Calculated properties

When A15 V3Si (Pm-3n) (at 6 GPa) is calculated with PET-OMat-S (machine-learned potential), the volume is 12.6 Å³/atom. In the lab, V3Si (Pm-3n) at ambient pressure shows a volume of 13.30 Å³/atom (diffraction).
We ran PET-OMat-S+D3(BJ) (machine-learned potential) on tetragonal B₄PAsSb₂ (I4̄2m) and found that its elastic constant C44 is 120.1 GPa, its Poisson's ratio (Hill average) is 0.173, its Vickers hardness (empirical estimate) is 15.03 GPa, its longitudinal speed of sound in a polycrystal is 6.810 km/s, its transverse speed of sound in a polycrystal is 4.281 km/s and its elastic Debye temperature is 568.8 K.
We ran PBE on L12 Ni₃Ge and found that its volume is 11.4 Å³/atom.
We ran r2SCAN on trigonal NbW₂ (P3̄m1) (remark: without LO-TO splitting) and found that its highest zone-center phonon frequency is 240 cm-1.
We ran LDA on PdS (P63/mmc) and found that its computed band gap is 0.00 eV. When PdS (P42/m) is measured, the band gap is 1.6 eV (approximate, n-type).
When SrAgP (P63/mmc) is calculated with HSE06@PBE, the computed smallest direct gap is 1.071 eV.
When BeZnS2 (P-4m2) (-2.4% uniaxial strain along [001]) is calculated with PBEsol, the bulk modulus is 91 GPa.
We ran PBE+D3(BJ) on cubic LiF (Fm3̄m) and found that its volume is 8.1 Å³/atom. Experimentally, it has a volume of 8.17 Å³/atom (diffraction).
When tetragonal Ta₂RuCu (P4mm) is calculated with r2SCAN, the volume is 15.3 Å³/atom.
When hexagonal TiMoN₂ (P6̄m2) is calculated with PET-OMat-S (machine-learned potential), the formation energy is -1.09 eV/atom.
We ran PBEsol on L10 PdZn (P4/mmm) and found that its density of states within about 0.2 eV of the Fermi level is 0.214 states/eV per atom, its mean Fermi velocity is 10.89 10⁵ m/s, its shear modulus (Hill average) is 57.72 GPa, its Young's modulus (Hill average) is 155.3 GPa, its elastic constant C11 is 246.8 GPa and its elastic constant C12 is 107.9 GPa.
We ran PBEsol on calcite-type ScBO₃ (constrained to the InBO₃ lattice) and found that its mean distance to the nearest neighbour is 1.549 Å and its mean distance from the Sc site to its 6 nearest neighbours is 2.166 Å.
When tetragonal Ba₂ZnN₂ (I4/mmm) is calculated with HSE06@PBE, the computed smallest direct gap is 1.262 eV.
We ran r2SCAN on tetragonal MgPbSe₂ (P4/mmm) and found that its density of states within about 0.4 eV of the Fermi level is 0.021 states/eV per atom and its energy of mixing from PbSe and MgSe in the Fm-3m structure is 146.9 meV/atom.
We ran PET-OMAD-S (machine-learned potential) on Sr3NSb (Pm-3m) (on the lattice of Ca3NSb) and found that its lowest optical phonon at the zone centre (negative if imaginary) is 83.50 cm⁻¹.
We ran PBEsol on ZrO2 (P42/nmc) (+3% uniaxial strain along [110], other dimensions held) and found that its energy relative to the unstrained cell is 13.35 meV/atom and its uniaxial stress, positive in tension is 13.11 GPa.
We ran r2SCAN+D3(BJ) on cubic perovskite CsMgF₃ and found that its computed smallest direct gap is 8.062 eV.
When Sc4SeN3 (Pm-3m) is calculated with LDA, the density of states within about 0.4 eV of the Fermi level is 0.157 states/eV per atom.
When hexagonal LiBC (P6₃/mmc) is calculated with PBEsol on HSE06 bands+SOC, the electron mobility at 300 K (mean over directions) is 451.5 cm²/(V s), the electron mobility at 300 K (in the basal plane) is 371.0 cm²/(V s), the electron mobility at 300 K (along c) is 612.3 cm²/(V s), the electron mobility at 300 K (along the stress) is 371.0 cm²/(V s), the electron mobility at 300 K (across the stress, on average) is 491.7 cm²/(V s) and the hole mobility at 300 K (mean over directions) is 107.3 cm²/(V s).
When cubic InGa₃Sb₄ (P4̄3m) is calculated with r2SCAN, the volume is 30.5 Å³/atom.
When LaI (P63/mmc) is calculated with MACE-MPA-0 (machine-learned potential), the volume is 33.4 Å³/atom. Measurements on it find a volume of 32.46 Å³/atom (diffraction).
We ran rSCAN on cubic perovskite CsCdF₃ (-1% biaxial strain parallel to (001)) and found that its computed band gap is 4.06 eV.
When A-type Y₂O₃ is calculated with PBEsol (remark: doubtful), the hole mass (harmonic mean over directions) is 0.860 m_e.
When hexagonal AuPd₂Sn (P6̄m2) is calculated with MACE-MPA-0 (machine-learned potential), the volume is 18.5 Å³/atom.